Within r2SCAN, at 300 K with vibrations, B6As (space group R-3m) is found to have a V(300 K) from r2SCAN with phonon contributions of 9.33 Å³/atom.

Within r2SCAN+rVV10, at 300 K with vibrations, ordered Mg0.25Cd0.25Zn0.5Te (space group I-42m) is found to have a V(300 K) from r2SCAN with phonon contributions of 31.18 Å³/atom.

Within r2SCAN, at 300 K with vibrations, MoRhP (molybdenum rhodium phosphide) (space group Pnma) is found to have a V(300 K) from r2SCAN with phonon contributions of 13.65 Å³/atom.

Within r2SCAN, at 300 K with vibrations, γ-MoC (space group P-6m2) is found to have a V(300 K) from r2SCAN with phonon contributions of 10.42 Å³/atom.

Experiment gives Zr6Ni20P13 (P-6) a volume of 12.54 Å³/atom (diffraction). Zr6Ni20P13 (zirconium nickel phosphide) (space group P-6) was studied in r2SCAN, at 300 K with vibrations, where its V(300 K) from r2SCAN with phonon contributions equals 12.51 Å³/atom.

FeSbO4 (space group I41md) was studied in r2SCAN, at 300 K with vibrations, where its V(300 K) from r2SCAN with phonon contributions equals 11.14 Å³/atom.

When Sb2Te3 (R-3m) is measured, the volume is 31.97 Å³/atom (302 K, diffraction). rhombohedral Sb2Te3 was studied in r2SCAN+rVV10, at 300 K with vibrations, where its V(300 K) from r2SCAN with phonon contributions equals 33.30 Å³/atom.

Within r2SCAN+rVV10, at 300 K with vibrations, LiYS2 (lithium yttrium sulfide) (space group R-3m) is found to have a V(300 K) from r2SCAN with phonon contributions of 20.59 Å³/atom.